DFT results

- MnCu3Al4 (P4/mmm), (110)-oriented surface, 4.1 Å slab: DFT-r2SCAN WF 4.37 eV
- PtSn4 (P4/nbm), (101)-oriented surface, 8.5 Å slab: BEEF-vdW WF 4.30 eV; vs expt.: PtSn4 (orthorhombic PtSn4, Ccce): work function 4.7 eV (film, (010) face, photoemission secondary electron cut-off)
- NbRh8 (I4/mmm), (110)-oriented surface, 11.4 Å slab: DFT-r2SCAN WF 4.77 eV
- ScAu8Ga2 (C2/m), (001)-oriented surface, 6.5 Å slab: DFT-HSE06 WF 4.39 eV
- Pt3S2Se2Te2 (Cm), (010)-oriented surface, 7.7 Å slab: DFT-r2SCAN WF 5.20 eV
- SrMg2Au (Cmcm), (110)-oriented surface, 12.3 Å slab: BEEF-vdW WF 3.59 eV
- RuAsSe (P2_1/c), (001)-oriented surface, 8.5 Å slab: TASK (remark: doubtful) WF 4.67 eV
- CoNi (P-3m1), (10-11) surface, 8.2 Å film: DFT-r2SCAN WF 4.40 eV
- Mn2Zn5 (C2/c), (001)-oriented surface, 10.2 Å slab: r2SCAN+rVV10 (remark: not the ground state) WF 3.95 eV
- La2Cu2Ga (Immm), (100)-oriented surface, 4.3 Å slab: EV93 WF 2.44 eV
- MgScZnIn (F-43m), (110)-oriented surface, 16.8 Å slab: DFT (LDA) WF 3.92 eV
- TiNb2C (P6_3/mmc), (10-10)-oriented surface, 5.3 Å slab: r2SCAN+SOC WF 3.66 eV
- Zr6AlN (R-3), (11-20)-oriented surface, 4.2 Å slab: N12 WF 3.18 eV
- Mn2FeAl3 (P4/mmm), (110)-oriented surface, 8.0 Å slab: DFT-PBEsol WF 4.72 eV
- MgTiZn2, (110) film, ca. 9 Å thick: DFT-r2SCAN WF 4.43 eV
- Hf2TaS3Te3 (Cm), sheet, 1L: rMS-RPBEl (remark: doubtful) WF 4.54 eV
- ZrNbCAs (P-3m1), (11-20)-oriented surface, 8.4 Å slab: DFT-HSE06 (remark: doubtful: the differences between the cells may be largely numerical noise or rounding) WF 3.93 eV
- SrLaIr2Ge4 (Amm2), (010)-oriented surface, 11.0 Å slab: optB88-vdW WF 3.50 eV
- TaCo2Ni, (0001) film, ~12 Å thick, indexed on the ordered crystal's axes, outermost Co replaced by Ir: DFT-r2SCAN (remark: doubtful) WF 5.37 eV
- TiTaZnC, (11-20) film, ~9 Å thick, indexed on the ordered crystal's axes, outermost Ti replaced by Hf: BLYP WF 2.98 eV
- TaMoNiAl (F-43m), (110)-oriented surface, 10.8 Å slab: HISS WF 4.52 eV
- MgAlB4 (P6/mmm), (11-20) surface, 9.1 Å film: DFT-HSE06 WF 4.69 eV
- TiRu3Al2, (010) film, thickness ≈ 13 Å, indexed as {110} in the underlying cubic cell, Ge substituted for the outermost Al: HSE03 (remark: doubtful) WF 4.62 eV
- SrNiAgGe (P4/nmm), (100)-oriented surface, 7.9 Å slab: DFT-r2SCAN WF 2.89 eV
- TaWMo2 (P4/mmm), (110) surface, 6.7 Å film: DFT-PBEsol WF 4.79 eV
- ZrAg2In (Fm-3m), (110)-oriented surface, 4.7 Å slab: HISS WF 3.93 eV
- Mg2ScSn3, (100) film, about 9 Å thick ({110} on the underlying tetragonal axes), with Zn for the outermost Mg: DFT-HSE06 WF 4.08 eV
- CaNiCN, (100) film, film thickness ~9 Å, plane indexed on the ordered lattice: rev-vdW-DF2 WF 3.15 eV
- UReB4 (Cmmm), (010)-oriented surface, 4.6 Å slab: DFT-PBEsol WF 3.31 eV
- CdSnSeTe (R3m), sheet, 3L: rev-vdW-DF2 (remark: doubtful) WF 4.71 eV
- HfNi3Ge2 (P6_3/mmc), (10-10)-oriented surface, 10.5 Å slab: DFT-HSE06 WF 4.72 eV
- TiMoSi4 (C2/m), (110) surface, 10.1 Å film: DFT-PBEsol WF 4.03 eV